Computed values

At the DFT (r2SCAN) level, orthorhombic SrHfO3 (Pnma) shows a negative of the energy of reaction with solid silicon of 0.00 eV per Si atom and a first-step mass gain due to Si uptake of 0.0 %.
According to DFT (r2SCAN), the (210) surface plane of Ca1 Li1 Sb1 (Pnma) has a surface formation energy of 0.67 J/m2.
At the DD-r2SCANH level, Be3Al9C3N7 (R3m) shows a theoretical band-gap energy of 2.60 eV.
According to G0W0 from r2SCAN (with r2SCAN's spin-orbit coupling added), S1 Si3 Te5 (P21/c) has a theoretical smallest direct gap from G0W0 with spin-orbit coupling of 2.18 eV and a theoretical offset of the smallest direct gap above the band gap in G0W0 with SOC of 0.00 eV.
According to hybrid DFT (HSE06), Pd2 Se3 Tl1 (P-3m1) has a theoretical band-gap energy of 0.16 eV.
According to r2SCAN+U, Mg4 O5 V1 (R-3m) has a G of 127 GPa and a Young's modulus E of 306 GPa.
According to r2SCAN+U, N2 Ni1 O6 (P21/c) has a net magnetization of 0.00 μB/atom.
According to Boltzmann transport at a constant relaxation time (r2SCAN's bands fitted to HSE06's, with spin-orbit coupling), Cd1 Cu2 S4 Si1 (Pmc21) has a power factor S²σ at optimal electron doping at 600 K for a relaxation time of 10 fs of 5.3 μW/(cm K²), a maximum n-type power factor along the best axis at 600 K (τ = 10 fs) of 6.8 μW/(cm K²), a p-type PF_max (600 K, τ = 10 fs) of 24.9 μW/(cm K²), a (S²σ)_max for hole doping along the highest-PF axis (CRTA, τ = 10 fs, T = 600 K) of 50.9 μW/(cm K²), a m*_cond (p = 10²¹ cm⁻³, T = 600 K) of 2.38 mₑ and a thermopower at 600 K for hole doping of 10²¹ cm⁻³ within the constant scattering time approximation of 145 μV/K.
At the DFT (r2SCAN) level, Mn3Ni2Zn (C2/m) shows a mean atomic volume of 12.5 Å³/atom.
At the r2SCAN+rVV10 level, Ga1 Ge3 Ru4 (Im-3m) shows a mean atomic volume of 13.4 Å³/atom.
At the DFT (r2SCAN) level, Al1 Ge2 Ta5 (I4/mcm) shows an RMS Fermi velocity vF,rms of 4.55 10⁵ m/s, an ωp,a of 2.30 eV, a plasma frequency along the b axis of 2.30 eV and a plasma frequency for light polarized along c of 2.51 eV.
According to hybrid DFT (HSE06), Mg3Bi2 (I-42d) has a theoretical band-gap energy of 0.93 eV. In the lab, Mg3Bi2 (amorphous) shows a band gap of 0.15 eV (film).
According to DFT (PBEsol), kagome CsTi3Bi5 has a line resistivity at 8 nm linewidth and 300 K (square cross-section) of 27.9 uOhm cm.
At the DFT (r2SCAN) level, the (11-20) surface plane of Ge2 Ti1 (P6222) shows a surface formation energy of 1.43 J/m2.
According to DFT (r2SCAN), pyrite-type RuS2 (Pa-3) has a mean atomic volume of 14.9 Å³/atom. When it is measured, the volume is 14.72 Å³/atom (diffraction).
According to hybrid DFT (HSE06), Mg3 S4 V1 (Pm-3m) has a theoretical band-gap energy of 3.06 eV.